- CaAg$_2$ (space group Imma, no. 74), +1.5% biaxial strain parallel to (010): r2SCAN+D3(BJ)-ATM V/N 23.0 Å^3/atom [lab value: unstrained CaAg2 (Imma): volume 23.05 Å³/atom (diffraction)]
- Y$_2$AsN (space group P4/mmm, no. 123): DFT (PBEsol) lowest q = 0 optical phonon frequency ν$_{opt}$ (minus sign if imaginary) -174.9 cm⁻¹
- VWRhPt (space group Pmmm, no. 47): GAM formation energy per atom -0.21 eV atom⁻¹
- Zr$_2$Co$_2$Ag (space group Immm, no. 71), -1.5% biaxial strain parallel to (001): DFT (PBEsol) (remark: without LO-TO splitting) highest-frequency Γ mode without LO–TO splitting 303 cm⁻¹
- RbCsPdC$_2$ (space group P3m1, no. 156): PET-OMAD-S (machine-learned potential) formation energy per atom 0.07 eV atom⁻¹
- Ga$_7$P$_3$As$_2$Sb$_2$ (space group R3m, no. 160), applied [11$\bar{2}$0]–[0001] shear of +3.6%: optB86b-vdW calculated band gap 0.00 eV
- vacancy-ordered double perovskite Rb$_2$SnCl$_6$, +2% [001] uniaxial strain, lateral dimensions fixed: DFT (PBEsol) one-third of the trace of the high-frequency dielectric tensor 2.913, orientationally averaged refractive index in the long-wavelength limit 1.707, optical birefringence (extraordinary minus ordinary) -0.001 [lab value: unstrained Rb2SnCl6 (Fm-3m): refractive index 1.658 (at 589 nm)]
- InTaO4 (space group C2/m), +1.5% uniaxial strain along [010]: DFT (r2SCAN) calculated band gap 4.12 eV